First-principles data

| Crystal | Symmetry | Functional | Result | measured |
|---|---|---|---|---|
| Y3Mg3RhZn2 | P-62m, No. 189 | r2SCAN | bare intraband plasma frequency ħω_p 3.54 eV; minimum principal-axis bare plasma energy ħω_p,min 3.05 eV; lowest plasmon energy 11.66 eV; −Re(ε)/Im(ε) at a wavelength of 633 nm 0.56; solar-weighted absorptance of an optically thick sample 37 %; visible transmittance T_vis at a film thickness of 10 nm 35 % | - |
| C15H11ClO4 | P21, No. 4 | r²SCAN+rVV10 shifted to the HSE06 gap | n(0) 1.81; optical dielectric constant 3.27; optical constant n at 589 nm 1.87; birefringence in the long-wavelength limit 0.363; 589 nm birefringence 0.430; Abbe no. 17 | - |
| Mg2ZnAl2 | C2/c, No. 15 | r2SCAN | real part of the dielectric function at 633 nm -25; imaginary part of the dielectric constant at a wavelength of 633 nm 31 | - |
| AgRhCl6 | C2/m, No. 12 | HSE06 | computed minimum direct band gap 0.44 eV; computed band-gap energy (incl. SOC) 0.20 eV; computed smallest direct gap including spin–orbit coupling (SOC) 0.43 eV | - |
| In2S3 | Cm | r²SCAN+rVV10 shifted to the HSE06 gap | n(0) 2.65; optical dielectric constant 7.02; optical constant n at 589 nm 2.91; birefringence in the long-wavelength limit 0.037; 589 nm birefringence 0.181; threshold energy for direct absorption of 1 per micrometer 2.33 eV | In2S3 (β, I41/amd): electronic permittivity 6.5 (300 K, n-type); In2S3 (γ, P-3m1): refractive index 2.84 (300 K, Sb-doped) |
| Y2Cu2Al | Immm | r2SCAN | R at λ = 450 nm 47 %; R at λ = 550 nm 65 %; R at λ = 633 nm 69 %; R at λ = 650 nm 69 % | - |
| TiAgZn4 | P4/mmm | r2SCAN | ε2^inter(3 eV) 21; ε2^inter(5 eV) 4.7 | - |
| grumiplucite (Bi2HgS4) | C2/m | r²SCAN+rVV10 | average volume per atom 25.3 Å3/atom | volume 25.32 Å³/atom (diffraction) |
| FrLiCu2Cl4 | I222, No. 23 | r²SCAN+rVV10 | principal component of the electric field gradient at the francium site 16.1 ×10²¹ V/m²; EFG asymmetry parameter η at the Fr site 0.29; principal component of the electric field gradient at the lithium site 0.025 ×10²¹ V/m²; EFG asymmetry parameter η at the Li site 0.80; magnitude of the Li quadrupole coupling constant 0.024 MHz; max. NQR freq. (Li) 0.013 MHz | - |
| Ir2ZrGe | Cmcm, No. 63 | r2SCAN | interband ε2 averaged over 800–2500 nm 32 | - |
| Mn2TiO6 | C2/m, No. 12 | r²SCAN + spin-orbit coupling | MCA constant 0.43 MJ/m³; E_MCA 0.13 meV per magnetic atom | - |
| K2Mg2PoO6 | C2/m, No. 12 | HSE06 | computed minimum direct band gap 3.73 eV; computed band-gap energy (incl. SOC) 3.49 eV; computed smallest direct gap including spin–orbit coupling (SOC) 3.77 eV | - |